AM05 predicts that Cd3ZnTe4 (Pm) has a calculated VBM–CBM gap of 0.69 eV.
r2SCAN gives PdAu3 (Fmmm) a lattice parameter a of 5.773 Å, a b-axis length of 5.815 Å, a unit cell dimension c of 8.014 Å, a mass density of 17.21 g/cm^3, a nearest-neighbor distance averaged over all atoms of 2.865 Å and an average bond length from Au to its 12 closest atoms of 2.876 Å.
r2SCAN predicts that CsRb2Au3Bi2 (R-3m) has a ΔH_f of -0.47 eV per atom.
PBEsol gives Ga2B4As3Sb3 (P3m1) (biaxially strained by +2% in the (0001) plane) a lowest ω_opt(Γ) (< 0 if imaginary) of 47.56 cm⁻¹.
r2SCAN gives alpha-CdSO4 (Pmn21) (remark: without LO-TO splitting) a highest Γ-point phonon frequency of 1110 cm⁻¹.
Experiment gives HO (P41212) at ambient pressure a volume of 8.24 Å³/atom (diffraction). MACE-MPA-0+D3(BJ) (machine-learned potential) predicts that solid hydrogen peroxide (HO) (P4_12_12) (under an applied pressure of 2 GPa) has a volume per atom of 7.9 Å^3/atom.
HSE06+BSE predicts that 2H-AgAlO2 (+2% [0001] uniaxial strain) has a n at 589 nm including e–h interaction of 2.494.
r2SCAN predicts that CaYAuAg (F-43m) has a ΔH_f of -0.59 eV per atom.
r2SCAN predicts that CaSn2S3 (I4/mmm) has a hole effective mass (harmonic mean over directions) of 0.087 m0.
PBEsol predicts that Ba3Mg4O7 (Immm) (remark: without LO-TO splitting) has a highest Γ-point phonon frequency of 615 cm⁻¹.
PBEsol gives ZrCu2SiGe (Cmcm) (remark: doubtful: it relaxed to a cell whose proportions differ from the given one's by over 8%) a volume per atom of 14.6 Å^3/atom.
BLYP+D4 predicts that ordered BeCdS0.5Te1.5 (Pmm2) has an aggregate shear-wave velocity V_S of 1.883 km/s and a Debye characteristic temperature from elastic data of 213.4 K.
In the lab, BiSBr (Pnma) shows a band gap of 1.95 eV (experimental value quoted from Springer Materials). HSE06+D3(BJ) gives BiSBr (P3m1) a calculated VBM–CBM gap of 2.32 eV.
r2SCAN gives BaSiCl6 (Fm-3m) a ΔH_f of -1.69 eV per atom.
mBJ gives PbSiTeO6 (P312) (on the lattice of PbGeTeO6) a calculated VBM–CBM gap of 3.34 eV.
PET-OMat-S (machine-learned potential) gives In2AlP2As (I-4m2) a lowest ω_opt(Γ) (< 0 if imaginary) of 56.34 cm⁻¹.